First-principles data

formula & space group & system & theory & remark & result & experiment \\
\hline
beta-quartz GeO2 & P6222 & - & AM05 & doubtful & reciprocal of the direction-averaged inverse hole effective mass 3.760 m_e & - \\
AgInW$_2$O$_8$ & P2/c, monoclinic & (001) in-plane biaxial strain of -2.4% & WC & - & calculated E$_g$^dir 1.847 eV & AgInW2O8 (P2/c): band gap = 3.12 eV (nanostructure, UV-vis diffuse reflectance) \\
Li$_2$ZnAl & Fm$\bar{3}$m, cubic & - & DFT (PBE) & - & bulk modulus 39 GPa & - \\
ordered AlAs$_{0.25}$P$_{0.75}$ & P$\bar{4}$3m, cubic & - & DFT (PBE) & - & bulk modulus 78 GPa & - \\
LiGaSe2 & Ama2 & - & optB86b-vdW & doubtful: it includes the strain energy of another functional's geometry & enthalpy of formation -0.8 eV per atom & - \\
Y$_2$CdS$_4$ & Fd$\bar{3}$m, cubic & pressure: 1.5 GPa & DFT (LDA) & - & unit-cell edge length a 10.97 Å; ρ 4.212 g/cc; average nearest-neighbor distance 2.545 Å & Y2CdS4 (spinel, Fd-3m) at ambient pressure: a = 11.196 Å, density = 3.94 g/cm³ (X-ray density) \\
delafossite CuInO$_2$ & - & - & DFT (PBEsol) & - & mean atomic volume 14 A^3/atom & volume = 13.60 Å³/atom (diffraction) \\
TaSnPt$_2$Te$_8$ & P2/m, monoclinic & - & r2SCAN+rVV10 & - & calculated E$_{gap}$ 0.0 eV & - \\
h-BN & - & under biaxial strain of +1.5% in the (0001) plane, other dimensions fixed & r2SCAN+rVV10 & - & calculated E$_{gap}$ 4.0 eV & unstrained BN (hexagonal, P63/mmc): band gap = 6.4 eV (approximate) \\
Ge$_2$Ta$_2$O$_7$ & Fd$\bar{3}$m, cubic & - & PBE0@PBE & - & calculated E$_{gap}$ 4.3 eV & - \\
LiMn$_2$Ge$_3$O$_9$ & P$\bar{1}$, triclinic & - & DFT (r2SCAN) & - & largest atomic spin magnetic moment 4.540 Bohr magnetons & - \\
calcite-type VBO$_3$ & - & (0001) in-plane biaxial strain of -0.5% & DFT (PBE) & - & calculated E$_{gap}$ 0.0 eV & - \\